Calculated properties

Ti₂NiAu (P4mm, No. 99), (100) biaxial strain, ε = -1.2% | DFT-HSE06 | volume: 14.9 Å³ per atom
HgZnGe₂Bi₄ (I4̄, No. 82) | HSE12s | volume: 33.3 Å³ per atom
SrCu₂O₂ (I4₁/amd, No. 141), -0.8% uniaxial strain parallel to [110] | DFT-r2SCAN | volume: 14.5 Å³ per atom
ordered Hg₀.₇₅Mg₀.₂₅Se (R3m, No. 160) | vdW-DF3-opt1 | volume: 28.6 Å³ per atom
BaCuAs (P-6m2) | AM05 | volume: 24.3 Å³ per atom
Pd₂AuZn₃ (P4/mmm, No. 123), (001) biaxial strain, ε = +1% | PET-OMAD-S (machine-learned potential) | volume: 14.3 Å³ per atom
CaPtPb₂O₆ (Cmmm, No. 65), +1.5% uniaxial strain parallel to [100] | DFT-r2SCAN | volume: 14.2 Å³ per atom
ZrTi2Pt3Si3 (P3m1), -1% biaxial strain in the (0001) plane | DFT-PBEsol | volume: 17.1 Å³ per atom
Cd₄Hg₂S₃Te₂Se (Cm, No. 8) | DFT-r2SCAN | volume: 29.2 Å³ per atom
Nb₂BAs (P6₃/mmc, No. 194) | DFT (LDA) | volume: 14.3 Å³ per atom
Be₄S₃O (P4̄3m, No. 215) | DFT-HSE06 | volume: 12.1 Å³ per atom
TiSi2-type TiGe₂ | DFT-r2SCAN | volume: 15.8 Å³ per atom; vs lab value: volume 15.97 Å³/atom (diffraction)
rock-salt YSe (Fm3̄m, No. 225) | DFT-r2SCAN | volume: 23.9 Å³ per atom; vs lab value: volume 23.76 Å³/atom (diffraction)
HfTiAl4 (F-43m) | MS-B86bl | volume: 16.7 Å³ per atom
Ta₃Mn (P4/mmm, No. 123) | r2SCAN+rVV10 | volume: 16.0 Å³ per atom
CdHg₃ZnS₅ (Imm2, No. 44), external pressure of 2 GPa | DFT (LDA) | volume: 22.7 Å³ per atom
tetragonal SrHfO₃ (I4/mcm, No. 140), (110) biaxial strain, ε = +0.75% | DFT-r2SCAN | volume: 13.8 Å³ per atom
CN₂OS₂ (P2₁2₁2₁, No. 19), external pressure of 1 GPa | r2SCAN+D3(BJ) | volume: 16.2 Å³ per atom
ordered MgS₀.₈Te₀.₂ (R3m, No. 160) | DFT-PBEsol | volume: 24.4 Å³ per atom
Sr₂Rh (Fm3̄m, No. 225) | DFT-PBEsol | volume: 31.1 Å³ per atom
HfN (P-62m) | DFT-r2SCAN | volume: 12.7 Å³ per atom; vs lab value: HfN (Fm-3m): volume 11.53 Å³/atom (diffraction)
Ag2Pt3Zn (P4/mmm) | optB88-vdW | volume: 16.1 Å³ per atom
Rb₂LiSbCl₆ (Fm3̄m, No. 225) | DFT-HSE06 | volume: 28.4 Å³ per atom
InGa₂N₃ (I4̄m2, No. 119), +3% uniaxial strain parallel to [001] | MACE-MPA-0 (machine-learned potential) | volume: 13.1 Å³ per atom
LaPd₂Ga (R3̄m, No. 166) | AM05 | volume: 20.1 Å³ per atom
TaO (R3̄m, No. 166), external pressure of 8 GPa | DFT-r2SCAN | volume: 10.7 Å³ per atom; vs lab value: TaO (Fm-3m) at ambient pressure: volume 10.81 Å³/atom (diffraction)
Sr₃Al₂O₆ (I4/mmm, No. 139) | DFT-PBEsol | volume: 12.8 Å³ per atom
Ti2V3Ni (R-3m) | DFT (LDA) | volume: 13.4 Å³ per atom
Au₂ZnGeTe₂Se₂ (P1, No. 1) | DFT-PBEsol | volume: 25.8 Å³ per atom
CaCoF6 (R-3m) | DFT-PBEsol (remark: doubtful) | volume: 11.2 Å³ per atom
Ga3NAs2 (I-4m2), +0.5% biaxial strain in the (001) plane | DFT-PBEsol | volume: 18.4 Å³ per atom
K₂Li₂SSe (P4mm, No. 99) | DFT-r2SCAN | volume: 22.9 Å³ per atom